DFT results

[r2SCAN+rVV10] ordered Rb0.75Li0.25Si (P2_13): atomic volume = 32 Å³ per atom
[r2SCAN+rVV10] TiNb2Se6 (P-3m1): atomic volume = 22 Å³ per atom
[r²SCAN] BaNb6O7 (Cmmm): atomic volume = 13 Å³ per atom
[r²SCAN] CuAu7 (I4/mmm): atomic volume = 17 Å³ per atom
[r²SCAN] Zn5Re2N8 (I-4m2): atomic volume = 13 Å³ per atom
[LDA] TaPd2 (Immm): atomic volume = 15 Å³ per atom [expt.: volume = 15.36 Å³/atom (diffraction)]
[r²SCAN] Zr2AlN MAX phase: atomic volume = 16 Å³ per atom
[r²SCAN] ThPdSn (F-43m): atomic volume = 26 Å³ per atom
[r2SCAN+rVV10] KBaTeF (P4/nmm): atomic volume = 30 Å³ per atom
[r²SCAN] PbIr2O6 (P-31m): atomic volume = 14 Å³ per atom
[r²SCAN] La3Y3O8(NO3)2 (P-1): atomic volume = 15 Å³ per atom
[r2SCAN+rVV10] CsAsS2 (C2/m): atomic volume = 32 Å³ per atom
[r²SCAN] LiY2CuSe4 (P21/c): atomic volume = 24 Å³ per atom
[r²SCAN] YCrTeO6 (P-31c): atomic volume = 12 Å³ per atom
[r2SCANh] Li5GeS2 (P-3m1): atomic volume = 16 Å³ per atom
[HSE06+D3] BeSiP2 (I-42d): atomic volume = 16 Å³ per atom
[HSE06] RbK2Tl2In2I7 (I4/mmm): atomic volume = 46 Å³ per atom
[r2SCAN+rVV10] CuP3O8 (P-1): atomic volume = 12 Å³ per atom
[r2SCAN+U] Li3FeAl2O6 (C2/m): atomic volume = 8 Å³ per atom
[HSE06+D3] TlCd3O(OH)4F3 (P2_1): atomic volume = 11 Å³ per atom
[r2SCAN+rVV10] Mg3Se2S (I-4m2): atomic volume = 25 Å³ per atom
[r2SCAN+rVV10] Rb6Mg5Br2Cl14 (I4mm): atomic volume = 26 Å³ per atom
[r2SCAN+rVV10] Cs2YCuP2 (P-4m2): atomic volume = 29 Å³ per atom
[r²SCAN] Cs2Cu3GaS4 (Ibam): atomic volume = 22 Å³ per atom
[r²SCAN] Al2Cr3O12 (Pbcn): atomic volume = 14 Å³ per atom
[r²SCAN] Nd2MgPd2 (P4/mbm): atomic volume = 24 Å³ per atom
[r2SCAN+rVV10] La3BiTe3 (R3c): atomic volume = 33 Å³ per atom
[r²SCAN] Sr2PtTiO6 (P2_1/c): atomic volume = 12 Å³ per atom
[HSE06] AgInV2O7 (C2): atomic volume = 14 Å³ per atom
[r²SCAN] Si3N4 (C2/m): atomic volume = 12 Å³ per atom [expt.: Si3N4 (P63/m): volume = 10.42 Å³/atom (diffraction)]
[r2SCAN+rVV10] NaNbS6 (Cc): atomic volume = 21 Å³ per atom
[r2SCAN+rVV10] Ag2CdGeTe4 (I-4): atomic volume = 32 Å³ per atom